DFT results

formula & space group & case & method & remark & result & measured \\
\hline
rhombohedral InGaZnO$_4$ & R3m, no. 160 & lithium at the indium position, site fraction 1/4 & DFT-HSE06 & - & computed HOMO-LUMO gap 1.903 eV; cell spin magnetic moment 2 μB; highest spin moment of any atom 0.625 μB & - \\
monoclinic Ca$_2$ZrSnP$_2$N$_2$ & P2/m, no. 10 & - & GAM & - & V/N 18.3 Å3/atom & - \\
monoclinic Ta$_2$CrS$_5$Se & Cm, no. 8 & phosphorus at the selenium position, site fraction 1/4 & HSE06+D3(BJ) & doubtful: the cell isn't fully relaxed & DOS near E$_F$ (about ±0.4 eV) 0.157 states/eV per atom; spin polarisation near the Fermi level -97.14 %; cell spin magnetic moment 9 μB; highest spin moment of any atom 2.748 μB & - \\
tetragonal Ti$_2$FeIr$_2$CuAl$_2$ & P$\bar{4}$m2, no. 115 & zinc at the copper position, site fraction 1/4 & DFT-HSE06 & - & DOS near E$_F$ (about ±0.4 eV) 0.235 states/eV per atom & - \\
cubic Au$_3$In$_4$ & I$\bar{4}$3d, no. 220 & - & HISS & doubtful & DOS near E$_F$ (about ±0.4 eV) 0.233 states/eV per atom & - \\
hexagonal Fe$_3$In & P6$_3$/mmc, no. 194 & (10$\bar{1}$0) face, 9.3 Å thick film & DFT-PBEsol & - & surface formation energy 1.57 J/m2 & - \\
hexagonal HfMn$_5$O$_6$ & P$\bar{6}$, no. 174 & - & DFT (LDA) & not the ground state; doubtful: it includes the strain energy of another functional's geometry & E$_f$ -1.49 eV per atom & - \\
cubic Y$_3$AlO & Pm$\bar{3}$m, no. 221 & lanthanum at the yttrium position, site fraction 1/24 & PET-MAD-S 1.6 (machine-learned potential) & - & substitutional energy 0.14 eV & - \\
hexagonal IrCo$_2$ & P$\bar{6}$m2, no. 187 & - & SevenNet-l3i5 (machine-learned potential) & not the ground state & lowest optical-branch frequency at the BZ center (negative for an imaginary mode) 46.71 cm^-1 & - \\
Hf3NbAl2C2 & P3m1 & (11-20) surface, 6.4 Å film & DFT-r2SCAN & - & average nearest-neighbor distance 2.273 Å; separation of the film's two opposite outermost atomic planes 4.875 Å; shortest nearest-neighbor distance 2.035 Å & - \\
monoclinic FeIr$_2$Ni$_8$ & C2/m, no. 12 & (110) face, 6.8 Å thick film & DFT-PBEsol & - & magnetic moment per atom 0.75 μ_B/atom & - \\
ordered AgCuAl0.5In0.5GaSe2Te2 & C2 & - & DFT-HSE06 & - & enthalpy of mixing ΔH$_{mix}$ from the C2 end members AgCuAlGaSe$_2$Te$_2$ and AgCuInGaSe$_2$Te$_2$ 3.777 meV per atom & - \\
orthorhombic Ga$_2$Al$_3$As$_3$Sb$_2$ & Imm2, no. 44 & neutral antisite aluminum on the gallium sublattice (next to 4 As), supercell size: 30 atoms & rev-vdW-DF2 & - & computed largest eigenvalue gap in the neighborhood of the Fermi level 0.806 eV; computed HOMO-LUMO gap 0.806 eV & - \\
orthorhombic Sc$_2$HfPd$_3$Ge$_3$ & Amm2, no. 38 & (010) face, 17.4 Å thick film & DFT-HSE06 & - & DOS near E$_F$ (about ±0.2 eV) 0.381 states/eV per atom & - \\
LaCoN3 & C2/m & (010) surface, 8.0 Å film & DFT-PBEsol & - & computed electronic band gap 0.20 eV & - \\
tetragonal HfW$_3$N$_2$ & P4mm, no. 99 & - & DFT-PBEsol & - & E$_f$ -0.68 eV per atom & - \\
orthorhombic In$_4$Ga$_3$AlN$_8$ & Cmm2, no. 35 & silicon at the indium position (site 3 of 3), site fraction 1/8 & DFT-PBEsol & - & computed largest eigenvalue gap in the neighborhood of the Fermi level 0.662 eV; computed HOMO-LUMO gap 0.000 eV & - \\
orthorhombic Y$_3$CuO & Cmcm, no. 63 & (100) face, 3.6 Å thick film & BEEF-vdW & - & DOS near E$_F$ (about ±0.4 eV) 0.997 states/eV per atom & - \\
rhombohedral K$_4$Au$_7$Ge$_2$ & R$\bar{3}$m, no. 166 & aluminum at the germanium position, site fraction 1/4 & DFT-PBEsol & - & substitutional energy 0.05 eV & - \\
SrCuSF & P4/nmm & - & DFT-HSE06 & - & computed electronic band gap 2.80 eV & band gap 3.1 eV \\
Ca4PtAu & P4/mmm & - & DFT-r2SCAN & - & E$_f$ -0.70 eV per atom & - \\
rhombohedral CsRbBr$_2$F$_{12}$ & R$\bar{3}$m, no. 166 & - & TM & doubtful: the result may owe much to the strain of another method's geometry & electron effective mass m* 4.26 m0 & - \\
Pd5AgSi & P4/mmm & Cd substituting for Ag, 1 in 4 & HISS & - & DOS near E$_F$ (about ±0.4 eV) 0.238 states/eV per atom & - \\
monoclinic AgAlSe$_2$O$_8$ & C2/m, no. 12 & sulfur at the selenium position, site fraction 1/8 & rMS-RPBEl & - & computed largest eigenvalue gap in the neighborhood of the Fermi level 2.277 eV; computed HOMO-LUMO gap 2.277 eV & - \\
Ti2Nb2Ge7Si & C2 & neutral Ge-on-Nb antisite (next to 9 Ge and 1 Si), 24-atom cell, from the pure elements & SevenNet-l3i5 (machine-learned potential) & - & defect formation enthalpy ΔH$_f$ 3.16 eV & - \\
monoclinic MgPb$_4$S$_4$Se & Cm, no. 8 & - & DFT-r2SCAN & - & unit cell dimension a 7.167 Å; length of lattice vector b 4.137 Å; c lattice constant 17.31 Å & - \\
monoclinic In$_2$PSb & Cm, no. 8 & (010) face, 8.8 Å thick film & DFT-r2SCAN & - & electron affinity (EA) 3.74 eV & - \\
orthorhombic BaPdNiO$_4$ & Imma, no. 74 & strontium at the barium position, site fraction 1/4 & DFT-PBEsol & doubtful: the moment doesn't fit the electron count, so bands are partly filled on this k-mesh & cell spin magnetic moment 7.866 μB; highest spin moment of any atom 1.435 μB & - \\
orthorhombic Sr$_2$AuGe$_3$ & Fmmm, no. 69 & neutral germanium-site vacancy (site 2 of 2), 24-atom cell, μ$_i$ = μ$_i$(pure element) & DFT-r2SCAN & - & defect formation enthalpy ΔH$_f$ 1.53 eV & - \\
Sc3Au2Al2Zn2 & Cm & - & DFT-r2SCAN & - & DOS near E$_F$ (about ±0.4 eV) 0.537 states/eV per atom & - \\
tetragonal LaY$_2$InO & P4/mmm, no. 123 & neutral boron interstitial, supercell size: 30 atoms & DFT-PBEsol & - & DOS near E$_F$ (about ±0.4 eV) 0.607 states/eV per atom & - \\
orthorhombic GeS & Amm2, no. 38 & - & OFR2 & - & computed electronic band gap 0.00 eV & GeS (orthorhombic layered, Pnma): band gap 1.69 eV (80 K, optical absorption) \\